| Crystal | Symmetry | System | Functional | V/N [A^3/atom] | expt. |
|---|---|---|---|---|---|
| cubic indium metal (In) | Pm-3m | - | MS2 | 27 | In (I4/mmm): volume = 26.02 Å³/atom (diffraction) |
| orthorhombic CoPd2Si6 | Immm | at 2.5 GPa | r²SCAN | 14 | - |